{"compound": "LiInAsCl", "space_group": "R3m, rhombohedral", "system": "(11-20) face, 6.3 Å film", "method": "PBE+D4", "computed smallest direct gap [eV]": 1.105}
{"compound": "OsSb2", "space_group": "Pnnm", "method": "r2SCAN meta-GGA", "energy of formation [eV/atom]": -0.08, "observed": "formation enthalpy = -22.2 kJ/mol (powder, high-temperature direct synthesis calorimetry)"}